Calculated properties

rhombohedral AlGaPSb [#160], biaxial ε$_∥$ = +1.5%, (10$\bar{1}$0) plane by PBEsol (remark: without LO-TO splitting) -> highest phonon wavenumber at q = 0 (without LO–TO splitting) 373 1/cm
BaFe2TiO6 [R3] by rigid-ion Morse (force field) -> polycrystalline shear modulus in the Voigt-Reuss-Hill approximation 66.37 GPa, isotropic Young's modulus in the Voigt–Reuss–Hill (VRH) scheme 174.0 GPa, single-crystal elastic constant C11 277.2 GPa, single-crystal elastic constant C12 113.5 GPa, single-crystal elastic constant C13 85.12 GPa, single-crystal elastic constant C33 259.6 GPa
cubic BaTiO3 [Pm-3m] by PET-OMAD-S (machine-learned potential) -> average volume per atom 12.6 Å³ per atom; vs lab value: volume 12.87 Å³/atom (diffraction)
monoclinic AlNbO$_4$ (aluminum niobate) [#13] by PBEsol (remark: without LO-TO splitting) -> highest phonon wavenumber at q = 0 (without LO–TO splitting) 831 1/cm
orthorhombic As$_3$Ga$_3$In$_2$N$_2$ [#44], uniaxially strained by -0.5% along [100] by r2SCAN+D3(BJ) -> strain energy 0.220 meV atom⁻¹, stress along the uniaxial loading direction (positive for tension) -0.646 GPa
ordered Mo$_{0.5}$W$_{0.5}$S$_2$, two-dimensional crystal, biaxial strain ε$_∥$ = +6% by PBEsol -> frequency of the lowest Γ-point optical mode (negative values denote imaginary frequencies) 128.5 1/cm
CuGaS2 [R-3m], +3% biaxial strain in the (0001) plane, other dimensions held by revTPSS -> density of states N(E) averaged over approximately E$_F$ ± 0.2 eV 0.351 states/eV per atom, Fermi velocity averaged over the Fermi surface 3.819 10⁵ m/s
hexagonal AgC$_6$ [#191] by r2SCAN+SOC -> average volume per atom 13.9 Å³ per atom
tetragonal Fe$_2$Mn$_9$Pt [#123], uniaxially strained by +1.5% along [100] by SevenNet-0 (machine-learned potential) -> average volume per atom 11.3 Å³ per atom
cubic CdIn$_4$MgO$_8$ [#216], uniaxially strained by -3% along [110] by PBEsol -> electron band mass 0.20 m0
cubic GaLi$_3$SrTe$_4$ [#215] by BLYP -> orientationally averaged effective hole mass (harmonic average) 0.914 m0
rhombohedral SSeTi [#160] by LDA (remark: doubtful) -> density of states N(E) averaged over approximately E$_F$ ± 0.2 eV 0.387 states/eV per atom
monoclinic ordered Ge$_{0.5}$Si$_{4.5}$C [#8], biaxial ε$_∥$ = -3%, (010) plane by r2SCAN -> density of states N(E) averaged over approximately E$_F$ ± 0.4 eV 0.085 states/eV per atom, strain energy 25.66 meV atom⁻¹, avg. in-plane stress (+ = tension) -8.243 GPa
β-Ge3N4 [P63/m], -1.5% uniaxial strain along [0001] by PBEsol0 -> theoretical minimum direct energy gap 4.249 eV
tetragonal CPb$_3$ [#115] by PET-MAD-S 1.6 (machine-learned potential) -> formation energy from the elements 0.82 eV/atom
trigonal O$_8$Si$_2$TiZr [#150], ordered P321 structure with 0% unlike-atom pairs by PBE0 -> theoretical band gap E$_g$ 6.16 eV